DFT results

When magnesium zirconium trioxide (MgZrO$_3$) in R-3 (gap: G0W0) is calculated with the Bethe-Salpeter equation (on r2SCAN's bands, from G0W0's gap), the calculated energy of the lowest optically active exciton (with E$_g$ from G0W0) is 5.95 eV.
In experiments on MoSe2 (P63/mmc), the smallest direct gap is 1.55 eV (single crystal, 300 K, A exciton transition energy, exciton binding not added, piezoreflectance). When 3R-molybdenum(IV) selenide is calculated with HSE06, the calculated smallest direct gap is 1.92 eV.
We ran r2SCAN on Ag2BeSnS4 in I-4 and found that its formation enthalpy is -0.5 eV atom⁻¹.
When MoGa$_2$O$_6$ in P4$_2$/mnm is calculated with r2SCAN, harmonic, the lowest zone-centre optical mode frequency calculated with r2SCAN (negative if imaginary) is 26 cm^-1, the r2SCAN maximum zone-center phonon frequency without the nonanalytic correction is 842 cm^-1, the lowest r2SCAN phonon frequency at zone-boundary points q = G/2 (negative if imaginary) is 7 cm^-1, the wavenumber of the largest imaginary mode at the r²SCAN level (written as negative, 0 if absent) is 0 cm^-1, the highest phonon frequency calculated with r2SCAN is 845 cm^-1 and the r2SCAN phonon frequency averaged over all modes is 381 cm^-1.
When Ti3GeO8 in Amm2 is calculated with r2SCANh, of the electrons alone, at long wavelengths, the optical birefringence is 0.205 and the index of refraction (n) is 2.369.
When Ti$_7$ZrN$_8$ in Fm-3m is calculated with r2SCAN with the coupling to phonons, the Sommerfeld coefficient γ (r2SCAN, SOC-corrected where applicable) is 28.05 mJ/(mol K²).
We ran r2SCAN+rVV10 on LaTeCl(102) in Pnma and found that its specific surface energy is 0.7 J/m².
We ran r2SCAN+rVV10 on Li2ZnSiSe4 in I-4 and found that its density is 3.93 g/cm3, its formation energy ΔE$_{cp}$ relative to the most competing phases is -17 meV per atom and its cohesive energy per atom is 3.54 eV atom⁻¹.
When SnSrBr$_4$(100) in C2/m is calculated with r2SCAN, the specific surface energy is 0.0 J/m².
In experiments on Hg3Tl2Te4 (C2/c), the optical gap is 0.9 eV (at an unstated temperature). We ran DD-r2SCANH with spin-orbit coupling on Hg$_3$Tl$_2$Te$_4$ in C2/c and found that its calculated energy gap is 1.2 eV.
When PdCs$_2$As$_2$ in Cmcm is calculated with r2SCAN, the highest principal lattice thermal conductivity (LTC) at 300 K from an r2SCAN phonon BTE calculation is 0.85 W m⁻¹ K⁻¹.
When Au$_3$Nb in I4/mmm is calculated with r2SCAN+rVV10, the cell volume per atom is 17 Å3/atom.
We ran HSE06 on HfMgN$_2$ in I4$_1$/amd and found that its calculated smallest direct gap is 1.76 eV and its calculated energy gap including spin-orbit interaction is 1.70 eV.
When dicalcium stannate (Ca$_2$SnO$_4$) in Pbam is calculated with r2SCAN, the maximum phonon frequency ω$_{max}$ at the Gamma point (no NAC) is 623 cm^-1, the differential Raman cross-section per unit volume of the most intense peak between 120 and 400 cm⁻¹ is 15.0 10⁻⁹ per cm and steradian, the integrated intensity of the strongest Raman peak between 120 and 400 cm⁻¹ relative to the whole spectrum is 6 % and the total Raman dS/dΩ (non-LO modes, 120–400 cm⁻¹) is 58.3 10⁻⁹ per cm and steradian.
We ran AMSET without the carriers' screening of phonons (r2SCAN's bands fitted to HSE06's, with spin-orbit coupling) on Sc4SeS5 in Cm (temperature: 600, bands: hse06, carriers: electrons, doping: 19) and found that its Seebeck coefficient calculated with AMSET at 600 K and an electron concentration of 10¹⁹ cm⁻³ is -372 μV K⁻¹, its n-type PF_max at 600 K calculated with AMSET is 10.7 μW/(cm K²), its AMSET power factor at 600 K and optimal electron doping along the most favourable axis is 12.9 μW/(cm K²), its AMSET n-type PF_best/PF_worst at 600 K and the optimal doping for the best axis is 1.4 and its peak n-type ZT at 600 K with an assumed lattice thermal conductivity is 0.44.
When PdCuO$_2$ in Pmna is calculated with r2SCAN, the density is 7.25 g/cm3, the formation energy ΔE$_{cp}$ relative to the most competing phases is -33 meV per atom and the cohesive energy per atom is 4.13 eV atom⁻¹.